Computed values

monoclinic Na2BiCu4O8 (P2_1/m) / r2SCAN meta-GGA / E_f: -0.99 eV per atom
monoclinic AsO2 (C2/c) / r²SCAN+rVV10 / modulus of elasticity in shear: 109 GPa / E-modulus: 261 GPa
orthorhombic BaCeO3 (Pnma) / r2SCAN meta-GGA / mean atomic volume: 17.1 Å3/atom [observed: volume = 17.01 Å³/atom (diffraction)]
tetragonal Ti3Ge3Sb2As (P4/nmm) / r2SCAN meta-GGA / theoretical VBM–CBM gap: 0.00 eV
monoclinic Cs2BiInS4 (P2/c) / r²SCAN+rVV10 / density: 5.24 g/cc / formation energy with respect to competing phases: 58 meV atom⁻¹ / E_coh per atom: 3.40 eV per atom
Na2ScInSe4 (P2/m) / r2SCAN meta-GGA / hydrogenic donor binding energy: 32.2 meV / hydrogenic donor radius: 14.1 Å / ε_static (point-charge screening): 15.9
tetragonal Fe3Co2As4 (P4_2/m) / r²SCAN, with faces that a learned potential relaxed and DFT didn't / E_f (5 nm NP, from slabs relaxed by MLIP, not DFT): 0.048 eV per atom
cubic Mg3MnO4 (Pm-3m) / r²SCAN+U / maximum on-site magnetic moment: 4.15 μB / saturation magnetic polarisation Js: 0.00 T / energy gain of the FM state over the most stable alternative spin configuration: -79 meV per magnetic atom
monoclinic Cd30SnSe21S11 (Cm) / r²SCAN+rVV10 / E_f: -0.71 eV per atom
RbF (P63/mmc) / r2SCAN meta-GGA / EST (hole): 1.25 eV / energy of the self-trapped hole level above the valence band maximum: 4.36 eV / self-trapped hole (STH) migration energy: 0.26 eV
orthorhombic Co2ZrO6 (Pbcn) / r2SCAN meta-GGA / density: 5.99 g/cc / formation energy with respect to competing phases: 67 meV atom⁻¹ / E_coh per atom: 5.50 eV per atom
tetragonal Cu2HgSnTe4 (I-42m) / r²SCAN+rVV10 / modulus of elasticity in shear: 20 GPa / E-modulus: 54 GPa
tetragonal Nb2Si3Te (P4mm) / r2SCAN meta-GGA / mean atomic volume: 17.1 Å3/atom
orthorhombic CsAgHfSe2S (Pnma) / r²SCAN+rVV10 / theoretical lowest direct bandgap: 0.89 eV
tetragonal Ni3Pt2Be4 (I4/mmm) / r2SCAN meta-GGA (remark: the magnetic order is undecided) / maximum on-site magnetic moment: 0.18 μB / saturation magnetic polarisation Js: 0.04 T / absolute value of the spin polarization at EF: 3 % / energy gain of the FM state over the most stable alternative spin configuration: 0.0 meV per magnetic atom
Ba2AlNbO6 (Fm-3m) / HSE06 hybrid DFT / theoretical lowest direct bandgap: 4.49 eV / theoretical E_gap with SO coupling: 4.46 eV
monoclinic Cs4KTiWO3F9(001) surface (Pm) / r2SCAN meta-GGA / γ_surf: 0.26 J m-2
NaMgAl13Te20 (P1) / r²SCAN+rVV10 / mean atomic volume: 32.1 Å3/atom
rhombohedral Mg5S6 (R-3m) / HSE06 hybrid DFT / theoretical lowest direct bandgap: 2.99 eV / density: 2.60 g/cc / formation energy with respect to competing phases: 50 meV atom⁻¹
cubic Cu6TeS2 (Fd-3m) / r²SCAN+rVV10 / modulus of elasticity in shear: 29 GPa / E-modulus: 78 GPa
triclinic Li10Ni9Ta4O24 (P1) / r2SCAN meta-GGA / mean atomic volume: 9.2 Å3/atom
cubic MgNi2Ge (Fm-3m) / r2SCAN meta-GGA / mean atomic volume: 12.4 Å3/atom
monoclinic NiPd3Si4 (C2/m) / r2SCAN meta-GGA / modulus of elasticity in shear: 53 GPa / E-modulus: 144 GPa
hexagonal Sc3HfZrCN4 (P6_3mc) / r2SCAN meta-GGA / density: 6.60 g/cc / formation energy with respect to competing phases: 130 meV atom⁻¹ / E_coh per atom: 6.92 eV per atom / DOS at the Fermi level: 0.16 per eV per atom